Formula  Symmetry  Case  measured  Functional  Remark  Volume [Å³ per atom]
YSc$_2$InN$_4$  Cmmm  (001)-plane biaxial strain: -0.5%  -  PET-OMAD-S (machine-learned potential)  -  12
CO$_2$  Pnma  -  CO2 (Pa-3): volume = 14.82 Å³/atom (150 K, diffraction)  rVV10  -  14
SrRh$_2$Sn$_2$  Fmmm  -  -  rev-vdW-DF2  -  24
SiO$_2$  P2$_1$/c  -  SiO2 (P3221): volume = 12.54 Å³/atom (diffraction)  r²SCAN  -  14
VInPF$_6$  P3  -  -  PBEsol  doubtful: two programs disagree under PBEsol  21
ordered Sn$_{0.25}$Si$_{0.75}$  P$\bar{3}$m1  uniaxial strain ∥ [0001]: +4.5%  -  PBEsol  -  24
ordered Zn$_{0.5}$Cd$_{0.5}$O  P4/mmm  uniaxial strain ∥ [001]: +1.2%  -  HSE06  -  12
BaCd$_4$La  F$\bar{4}$3m  -  -  LAK  -  31
ordered In$_{0.5}$Al$_{0.5}$P$_{0.5}$As$_{0.5}$  Cc  -  -  PBEsol  -  24
Cs$_2$SrHgCl$_6$  Fm$\bar{3}$m  -  -  PET-MAD-S 1.6+D3(BJ) (machine-learned potential)  -  33
NiO  R$\bar{3}$m  uniaxial strain ∥ [1$\bar{1}$00]: -1%  unstrained NiO (Fm-3m): volume = 9.12 Å³/atom (diffraction)  mBEEF  -  9
CsTiO$_6$Cl  P312  (0001)-plane biaxial strain: -2.4%  -  r²SCAN-L  -  15
ordered HgSe$_{0.5}$S$_{0.5}$  Cmmm  -  -  PBEsol  -  28
ordered In$_{0.6}$Al$_{0.4}$P$_{0.8}$As$_{0.2}$  Imm2  -  -  r²SCAN  -  24
Rb3K3TeS2Se3  R3  -  -  HSE06  -  38
MoB$_4$  P6$_3$/mmc  -  -  PBEsol  -  8